Simulation summary

Task: estimate the DFT (r2SCAN) result for Ga4Al2P3As3 [Pm] (+2.4% uniaxial strain along [100]).
Answer: lattice constant a 6.975 Å, lattice constant b 3.911 Å, lattice constant c 9.596 Å, density 4.127 g/cm³, mean distance to the nearest neighbour 2.398 Å and shortest distance from As to its first shell of neighbours 2.434 Å

Q: What does r²SCAN+D3(BJ) give for Pd3TaTeSe7 [Pm, no. 6] (-2.4% uniaxial strain along [001])?
A: The density of states within about 0.4 eV of the Fermi level is 0.404 states/eV per atom.

Q: What does DFT (r2SCAN) give for the Ta-W-Pb compound Ta2W3Pb [Cmmm, no. 65]?
A: The energy of formation is 0.38 eV per atom.

Task: estimate the PET-OMat-S (machine-learned potential) result for the Sc-Ag-Zn compound Sc2AgZn [Cmcm, no. 63].
Answer: lowest optical phonon at the zone centre (negative if imaginary) 44.78 cm⁻¹

Q: What does DFT (PBEsol) give for calcium squarate [I4_1/amd, no. 141] (+0.8% uniaxial strain along [100])?
A: The volume is 13.6 Å³ per atom.

Task: estimate the DFT (r2SCAN) result for HfZr2Pt2NiAl3 [Ima2, no. 46].
Answer: density of states within about 0.4 eV of the Fermi level 0.384 states/eV per atom

Q: What does PBEsol+DMFT give for the Ta-Ni compound Ta3Ni [Pm-3n, no. 223] (on the lattice of Ta3Pd)?
A: The largest lasting moment of a d shell in the paramagnet is 0.052 μB, the largest instantaneous moment of a d shell is 1.093 μB and the mass enhancement of the quasiparticles is 1.082.

Task: estimate the DFT (r2SCAN) result for Hf6CoTe2 [P-62m].
Answer: calculated band gap 0.00 eV

Q: What does DFT (PBEsol) give for the Ca-Nb-Ni-Pd compound Ca2Nb2Ni11Pd [I4/mmm, no. 139]?
A: The volume is 12.9 Å³ per atom.

Task: estimate the SevenNet-l3i5+D3(BJ) (machine-learned potential) result for KCdCO3F [P-6m2, no. 187].
Answer: volume 14.3 Å³ per atom
Experiment gives it a volume of 14.44 Å³/atom (293 K, diffraction).

Q: What does TASK give for C4H10Se [P1, no. 1] (+1.5% biaxial strain in the (010) plane, other dimensions held) (remark: doubtful)?
A: The mean electron mass is 1.56 electron masses.

Q: What does HSE06@PBE give for lanthanum yttrium aluminum oxide (LaYAl2O6) [Imm2, no. 44] (-0.8% uniaxial strain along [100])?
A: The calculated smallest direct gap is 6.021 eV.

Q: What does DFT (LDA) give for TlIrS2 [P63/mmc]?
A: The bulk modulus is 82 GPa.

Q: What does PBEsol+SOC give for chromium cobalt copper nitride (CrCo2CuN) [P4/mmm, no. 123]?
A: The net moment is 0.75 μB per atom.

Q: What does DFT (PBEsol) give for tetragonal chromium monoboride [I4_1/amd, no. 141] (at 15 GPa)?
A: The volume is 7.8 Å³ per atom.
As measured, CrB (Cmcm) at ambient pressure has a volume of 8.50 Å³/atom (diffraction).

Q: What does MEAM (force field) give for wurtzite AlN [P63mc] (+3.38% shear strain between [11-20] and [1-100])?
A: The energy relative to the unstrained cell is 2.115 meV/atom and the shear stress is 1.754 GPa.

Task: estimate the DFT (r2SCAN) result for Mg3Sc2O6 [R3m].
Answer: volume 12.2 Å³ per atom

Task: estimate the WC result for the Nb-Rh-Cu compound NbRhCu4 [F-43m, no. 216].
Answer: density of states within about 0.2 eV of the Fermi level 0.292 states/eV per atom

Q: What does DFT (PBEsol) give for Y2Ni2CGe2 [C2/m, no. 12]?
A: The volume is 15.8 Å³ per atom.

Q: What does DFT (r2SCAN) give for cesium thallium copper chloride (CsTlCu2Cl4) [I222, no. 23]?
A: The lattice constant a is 7.507 Å, the lattice constant b is 8.015 Å, the lattice constant c is 8.126 Å, the density is 4.118 g/cm³ and the mean distance to the nearest neighbour is 2.411 Å.

Q: What does rVV10 give for aluminum gallium tin sulfide (AlGa3Sn4S4) [Pm, no. 6]?
A: The density of states within about 0.4 eV of the Fermi level is 0.361 states/eV per atom.

Q: What does DFT (PBEsol) give for Mn4HgS4Te [Cm, no. 8]?
A: The volume is 23.2 Å³ per atom.

Q: What does DFT (PBEsol) give for the Mn-Co-Al compound MnCo3Al2 [P4/mmm, no. 123]?
A: The net moment is 0.70 μB per atom.

Task: estimate the DFT (LDA) result for rubidium thallium scandium sulfide (RbTlSc2S4) [P-6m2, no. 187].
Answer: mean electron mass 0.75 electron masses